- ZnN6 (C2), biaxially strained by -3% in the (001) plane: DD-r2SCANH theoretical lowest direct bandgap 6.574 eV
- SrZnBiF (P4/nmm), +1% biaxial strain in the (001) plane: r2SCAN+SOC strain-induced change in total energy 1.168 meV/atom, average in-plane normal stress (+ tensile, − compressive) 0.808 GPa
- NiV5Ge4 (Pm): HSE06 hybrid DFT average volume per atom 15.0 Å³/atom
- Al2Se3S2 (Cm), +2% uniaxial strain along [010], other dimensions held: PET-OMAD-S+D3(BJ) (machine-learned potential) strain-induced change in total energy 3.090 meV/atom, σ (uniaxial, tension positive) 2.308 GPa
- Sn3Ni3Ag (Cm): HSE06 hybrid DFT (remark: doubtful: it includes the strain energy of another functional's geometry) ΔH_f -0.14 eV atom⁻¹
- Cu2Zn3O5 (Immm): GGA-PBEsol ΔH_f -0.82 eV atom⁻¹
- Al9Cu4Ir2 (P-3m1): DFT-LDA DOS within ~0.4 eV of E_F 0.205 states/eV per atom
- SrPbSTe (R3m): HSE06 hybrid DFT average volume per atom 31.5 Å³/atom
- AlCr8 (I4/mmm), -0.5% uniaxial strain parallel to [001]: r2SCAN meta-GGA DOS within ~0.2 eV of E_F 0.676 states/eV per atom, strain-induced change in total energy 0.353 meV/atom, σ (uniaxial, tension positive) -2.149 GPa
- Pb4SrTe2Se3 (Cm), fixed CaPb4Te2Se3 cell: WC theoretical band gap 1.01 eV
- C2H3P (Cmc21): r2SCAN+rVV10 (remark: doubtful) effective mass of electrons 1.33 m₀
- GaCu2Mn (P4/mmm): MACE-MPA-0 (machine-learned potential) (remark: not the ground state) bulk modulus B_0 115 GPa
- TiW (Cmm2): GGA-PBEsol DOS within ~0.2 eV of E_F 1.344 states/eV per atom
- CuCo3WTa (R3m): GGA-PBEsol ΔH_f -0.02 eV atom⁻¹
- SbS2 (C2/m): r2SCAN+D3(BJ) average volume per atom 25.0 Å³/atom
- BeSnMg2Se4 (C2/m): MS1 theoretical band gap 0.45 eV
- SnMgP2O8 (C2/m): MACE-MPA-0 (machine-learned potential) ΔH_f -2.39 eV atom⁻¹
- TlHgCsCl6 (P312), under uniaxial strain of +3% in the [11-20] direction, other dimensions fixed: HSE06 hybrid DFT theoretical lowest direct bandgap 3.285 eV, strain-induced change in total energy 1.796 meV/atom, σ (uniaxial, tension positive) 0.652 GPa
- AgCu2In4 (R-3m): r2SCAN+SOC ΔH_f -0.03 eV atom⁻¹
- Zn3S2Se (P6_3mc), external pressure of 8 GPa: GGA-PBEsol (remark: without LO-TO splitting) maximum zone-center phonon frequency (no LO-TO splitting) 378 1/cm
- Rh2ScLuTe2 (P-4m2): SCAN0 theoretical lowest direct bandgap 1.294 eV
- Al2Au2Y (I4/mmm): PET-MAD-S 1.6 (machine-learned potential) polycrystalline shear modulus in the Voigt-Reuss-Hill approximation 29.35 GPa, Young's modulus (Voigt–Reuss–Hill average) 80.65 GPa, elastic stiffness c11 138.7 GPa, elastic stiffness c12 72.26 GPa, elastic stiffness c13 102.2 GPa, elastic stiffness c33 140.7 GPa
- orthorhombic CdP2: TASK effective mass of electrons 0.56 m₀
- CuPt5Co4 (P4/mmm), biaxially strained by +2% in the (001) plane: DFT-LDA strain-induced change in total energy 10.72 meV/atom, average in-plane normal stress (+ tensile, − compressive) 6.260 GPa
- La2ZnMgGe2 (Immm): PET-MAD-S 1.6 (machine-learned potential) lowest optical phonon frequency at Γ (imaginary shown as negative) 64.87 1/cm
- In3Pu (Pm-3m): MACE-MPA-0 (machine-learned potential) (remark: not the ground state) bulk modulus B_0 51 GPa
- C2H8MgN2O4S2 (P2_1/c), external pressure of 8 GPa: rVV10 average volume per atom 9.2 Å³/atom [measured: C2H8MgN2O4S2 (P21/c) at ambient pressure: volume 12.83 Å³/atom (diffraction)]
- CoAu2Nb (P4/mmm): PET-OMat-S (machine-learned potential) (remark: doubtful: it relaxed to a cell whose proportions differ from the given one's by over 8%) ΔH_f 0.17 eV atom⁻¹
- W2Si3Ge (Amm2): r2SCAN meta-GGA DOS within ~0.2 eV of E_F 0.302 states/eV per atom
- WTe2 (P-6m2), -1% biaxial strain in the (0001) plane: r2SCAN+rVV10 strain along the (0001) plane normal 0.698 %
- FeCo3Se4S4 (C2/m): PBEsol+DMFT theoretical band gap 0.00 eV
- Nb2Se5 (Pmmn): mBEEF (remark: doubtful: it includes the strain energy of another functional's geometry) ΔH_f -0.49 eV atom⁻¹